Simulation summary

Crystal & Symmetry & System & Theory & Remark & Result & experiment \\
\hline
CaZnO2 & #65 & - & DFT-LDA & - & electron band mass 0.34 m0 & - \\
ScNbC2 & R-3m & -2% biaxial strain in the (11-20) plane & PET-OMat-S (machine-learned potential) & - & cell volume per atom 11.5 Å³ per atom & - \\
BiSbSeTe2 & - & ultrathin sheet & MACE-MPA-0 (machine-learned potential) & - & lowest Γ-point phonon frequency excluding acoustic modes (imaginary reported as negative) 38.68 cm-1 & - \\
4H-SiC & P63mc & +0.8% uniaxial strain along [1-100] & MACE-MPA-0 (machine-learned potential) & - & lowest Γ-point phonon frequency excluding acoustic modes (imaginary reported as negative) 186.1 cm-1 & - \\
KGdSeTe & #160 & - & MACE-MPA-0+D3(BJ) (machine-learned potential) & - & Voigt–Reuss–Hill shear modulus 21.07 GPa; Hill Young's modulus E_H 51.85 GPa; stiffness matrix element C11 66.95 GPa; stiffness matrix element C12 15.45 GPa; stiffness matrix element C13 18.89 GPa; stiffness matrix element C33 49.62 GPa & - \\
Pb2ZrNbO6 & #99 & - & MACE-MPA-0 (machine-learned potential) & - & bulk modulus B_0 107 GPa & - \\
GeGa2Te4 & #166 & - & DFT-LDA & - & cell volume per atom 25.9 Å³ per atom & - \\
niobium diarsenide & #205 & - & AM05 & - & density of electronic states g(E) within roughly 0.4 eV on either side of the Fermi level 1.165 states/eV per atom; relative energy vs. the C2/m polymorph 779.1 meV/atom & - \\
ordered AlAs0.25Sb0.75 & #115 & - & PET-MAD-S 1.6 (machine-learned potential) & - & lowest Γ-point phonon frequency excluding acoustic modes (imaginary reported as negative) 61.52 cm-1 & - \\
W2MoN3 & #44 & Imm2 atomic arrangement with 42% mixed pairs & DFT-LDA & - & density of electronic states g(E) within roughly 0.4 eV on either side of the Fermi level 0.531 states/eV per atom & - \\
AgBSi & #194 & under 7.5 GPa & optB86b-vdW & - & theoretical band-gap energy 0.00 eV & - \\
ordered Hf0.5Ti0.5B & #26 & biaxially strained by -3% in the (001) plane & DFT (PBEsol) & - & cell volume per atom 11.1 Å³ per atom & - \\
MnNbAs2 & #164 & using the MnNbSb2 cell parameters & DFT (PBE) & - & theoretical band-gap energy 0.00 eV & - \\
In3GaTe2Se2 & P3m1 & +1% biaxial strain in the (0001) plane & PET-OMAD-S+D3(BJ) (machine-learned potential) & - & E_strain 1.399 meV/atom; mean in-plane stress (negative in compression) 0.746 GPa & - \\
Ni2CuZn3 & #123 & (110) plane strained biaxially by +2%, remaining dimensions unchanged & AM05 & - & density of electronic states g(E) within roughly 0.2 eV on either side of the Fermi level 0.364 states/eV per atom & - \\
Ni3Fe & #166 & -1.2% strain applied along the [0001] axis & PET-OMat-S (machine-learned potential) & - & cell volume per atom 10.9 Å³ per atom & unstrained Ni3Fe (Pm-3m): volume 11.14 Å³/atom (diffraction) \\
RbBr2I & P4/mmm & - & DFT (PBE) & doubtful & electron band mass 0.17 m0 & - \\
Hf5GaSn3 & #193 & - & DFT (PBEsol) & - & crystal density 12.03 g/cm^3; average nearest-neighbor distance 2.821 angstrom; lattice parameter a 8.541 angstrom; lattice parameter c 5.763 angstrom; average distance from the Ga site to its 8 nearest neighbors 2.751 angstrom & a = 8.556, c = 5.786 Å (single crystal, single-crystal X-ray diffraction) \\
ordered W0.75Mo0.25O3 & #123 & - & PET-OMat-S (machine-learned potential) & without LO-TO splitting & top zone-centre optical mode 988 cm-1 & - \\
Ti2CGe MAX phase & P63/mmc & +2% uniaxial strain along [0001] & LAK & doubtful & density of electronic states g(E) within roughly 0.2 eV on either side of the Fermi level 0.387 states/eV per atom & - \\
W3MoS8 & Imm2 & - & PBE+D3(BJ) & - & cell volume per atom 17.4 Å³ per atom & - \\
Cd2MgZnS4 & #17 & - & DFT (PBEsol) & - & theoretical band-gap energy 1.73 eV & - \\
Hf2W2AlC3 & #164 & - & DFT (PBE) & - & formation energy from the elements -0.37 eV atom⁻¹ & - \\
iron selenide & #67 & (001) plane strained biaxially by +1.5%, remaining dimensions unchanged & DFT (r2SCAN) & - & density of electronic states g(E) within roughly 0.4 eV on either side of the Fermi level 0.304 states/eV per atom; highest spin magnetic moment among all atomic sites 2.761 Bohr magnetons & - \\
Rb2Cr2O7 & C2/c & - & DFT-LDA & doubtful & electron band mass 5.99 m0 & - \\
Ho2Fe12P7 & #174 & - & DFT (PBE) & - & lattice parameter a 8.942 angstrom; lattice parameter c 3.636 angstrom & - \\
CuScO2 & P63/mmc & on the lattice of CuInO2 & HSEsol & - & theoretical band-gap energy 3.75 eV & unstrained CuScO2 (phase not stated): optical gap 3.3 eV \\
GeHfO4 & #186 & - & DFT (r2SCAN) & - & cell volume per atom 25.2 Å³ per atom & GeHfO4 (I41/a): volume 10.34 Å³/atom (diffraction) \\
TiOCl & - & sheet & PW91 & - & WF 5.23 eV & - \\
B1 cadmium sulfide & - & biaxially strained by +3% in the (001) plane & DFT (PBEsol) & - & cell volume per atom 20.5 Å³ per atom & unstrained CdS (F-43m): volume 24.81 Å³/atom (diffraction) \\
ZrSSe & - & ultrathin sheet & DFT (PBEsol) & doubtful & ionization potential (IP) 5.80 eV & - \\
La2YTi3O9 & #123 & - & optB88-vdW & - & density of electronic states g(E) within roughly 0.4 eV on either side of the Fermi level 0.428 states/eV per atom & - \\